compound	space group	method	remark	formation energy [eV per atom]	measured
tetragonal In1 O6 Sn2 Ta1	#123	MACE-MPA-0 (machine-learned potential)	-	-1.83	-
α-NaS	P-62m	DFT-LDA	doubtful: it includes the strain energy of another functional's geometry	-0.93	formation enthalpy -397.06 kJ/mol for Na2S2 (β, single crystal, 298.15 K)
Ag2H2OS	Pm	DFT (PBE)	-	-0.25	-
monoclinic Hf3 Mo1 N6 Ti2	#12	DFT (r2SCAN)	-	-1.71	-
hexagonal ordered Si0.5Ge0.5	#194	MS2	doubtful: it includes the strain energy of another functional's geometry	0.46	-
CoCuHg4	P6222	DFT (PBE)	-	0.23	-
orthorhombic Ge3 Mo2 Si5 W2	#38	SCAN	doubtful: it includes the strain energy of another functional's geometry	-0.23	-
δ′-dititanium nitride	#141	DFT-LDA	-	-1.59	Ti2N (P42/mnm): formation enthalpy -397.4 kJ/mol (handbook value quoted as experimental)